DFT results

Cs4BaBr6 (R-3c) (+3.6% uniaxial strain along [11-20], other dimensions held) was studied in HSE06@PBE, where its computed smallest direct gap equals 5.290 eV.

Within GGA-PBEsol, CsKSnF6 (P3m1) (on the lattice of CsRbSnF6) is found to have a computed smallest direct gap of 5.482 eV.

Within r²SCAN+D3(BJ), 1T-PtS2 is found to have a computed smallest direct gap of 1.041 eV.

orthorhombic C3Ge2Si3 (No. 35) (biaxially strained by +1.5% in the (001) plane) was studied in DFT-LDA (remark: doubtful: the gap is so narrow that the bands may be crossed or inverted), where its computed smallest direct gap equals 0.117 eV.

rhombohedral Al2BaO6Zr (No. 155) (P = 12 GPa) was studied in RPBE, where its computed smallest direct gap equals 3.145 eV.

tetragonal CNa2SeZn2 (No. 99) (+3% axial strain in the [110] direction) was studied in HSE06@PBE, where its computed smallest direct gap equals 1.225 eV.

In the lab, BN (hexagonal (layered), P63/mmc) shows a smallest direct gap of 6.42 eV (film, 300 K, photocurrent excitation spectroscopy). Within PBE0@PBE, h-BN (P63/mmc) (+2.4% biaxial strain in the (0001) plane, other dimensions held) is found to have a computed smallest direct gap of 5.338 eV.

double perovskite BiCl6Cs2Cu was studied in GGA-PBEsol, where its computed smallest direct gap equals 1.766 eV.

monoclinic Ag6ClHS2 (No. 5) was studied in HSE06@PBE, where its computed smallest direct gap equals 2.364 eV.

trigonal Al2BGaN4 (No. 156) was studied in HSE06@PBE, where its computed smallest direct gap equals 4.854 eV.

monoclinic O8TiZr3 (No. 10) (at the lattice parameters of TiRu3O8) was studied in GGA-PBEsol, where its computed smallest direct gap equals 3.184 eV.

In experiments on GaP (zincblende, F-43m), the smallest direct gap is 2.78 eV (300 K, at zone centre). GaP (R-3m) was studied in GGA-PBE, where its computed smallest direct gap equals 1.353 eV.

Within PBE0@PBE, rhombohedral Al2GeO6Sn (No. 146) (under biaxial strain of +2.4% in the (0001) plane, other dimensions fixed) is found to have a computed smallest direct gap of 3.526 eV.

In the lab, unstrained MgN2Sn (alloy, Fm-3m) shows a band gap of 2.3 eV. Within HSE, rhombohedral MgN2Sn (No. 160) (at the lattice parameters of MgGeN2) is found to have a computed smallest direct gap of 1.475 eV.

Measurements on GaN (P63mc) find a band gap of 3.4 eV (bulk). Within PBE0, GaN is found to have a computed smallest direct gap of 3.653 eV.

tetragonal Ba2O6SnTi (No. 123) (under biaxial strain of -3% in the (001) plane, other dimensions fixed) was studied in GGA-PBE, where its computed smallest direct gap equals 2.977 eV.